ScCuS2 (P3m1) by DFT (PBEsol) => V/N 18 A^3/atom [observed: volume = 18.40 Å³/atom (diffraction)]
beta-TaNO (P21/c), +0.8% biaxial strain in the (010) plane by DFT-LDA => V/N 11 A^3/atom [observed: unstrained TaNO (P21/c): volume = 10.76 Å³/atom (diffraction)]
HfWTi2Si4 (Pm) by PET-OMat-S (machine-learned potential) => V/N 15 A^3/atom
calcium magnesium silicide (Pnma), (001) in-plane biaxial strain of -2.25% by PET-MAD-S 1.6 (machine-learned potential) => V/N 22 A^3/atom [observed: unstrained CaMgSi (Pnma): volume = 22.68 Å³/atom (100 K, diffraction)]
InBPAs (Ima2) by DFT-LDA => V/N 18 A^3/atom
In2Ga3N5 (R3m) by DFT (PBEsol) => V/N 13 A^3/atom
Sn2S3Te (R-3m), uniaxially strained by -1% along [11-20] by PET-OMAD-S (machine-learned potential) => V/N 25 A^3/atom
PbHfS3 (Pnma), uniaxially strained by -1.5% along [010] by SevenNet-l3i5 (machine-learned potential) => V/N 25 A^3/atom [observed: unstrained PbHfS3 (Pnma): volume = 23.40 Å³/atom (diffraction)]
KLaHf2O6 (Amm2) by DFT (PBE) => V/N 14 A^3/atom
Mg4S3Te (Pm) by PET-MAD-S 1.6 (machine-learned potential) => V/N 25 A^3/atom
GePtS2Se2 (P3m1) by PBE+D3(BJ) => V/N 20 A^3/atom
Al2SeS (Pmn21), at 2 GPa by PET-OMat-S (machine-learned potential) => V/N 24 A^3/atom
W4S5Se3 (Pm) by PBE+D3(BJ) => V/N 18 A^3/atom
LiNiO2 (P4/mmm), +1.5% biaxial strain in the (110) plane by DFT (PBE) => V/N 8 A^3/atom
Nb2AsP (Cm), uniaxially strained by +1% along [001] by PET-OMat-S (machine-learned potential) => V/N 17 A^3/atom
NiCoO2 (R-3m) by DFT (PBE) => V/N 10 A^3/atom
Na3Ag2 (P4/mmm), at 1 GPa by CHGNet 0.3.0 (machine-learned potential) => V/N 24 A^3/atom
thallium gallium telluride (I4/mcm) by PET-MAD-S 1.6 (machine-learned potential) => V/N 32 A^3/atom [observed: volume = 30.48 Å³/atom (diffraction)]
PtAgCu2 (R-3m) by EAM (force field) => V/N 14 A^3/atom
VNbO4 (Pmma), uniaxially strained by +3% along [010] by DFT (PBE) => V/N 18 A^3/atom
VNbN2 (P-6m2) by PET-OMat-S (machine-learned potential) => V/N 10 A^3/atom
Mn2BiBr (P3m1) by DFT-LDA => V/N 21 A^3/atom
Ga2PN (P-4m2), at 8 GPa by MACE-MPA-0 (machine-learned potential) => V/N 15 A^3/atom
mercuric telluride (F-43m) by DFT (PBEsol) => V/N 36 A^3/atom [observed: volume = 33.85 Å³/atom (diffraction)]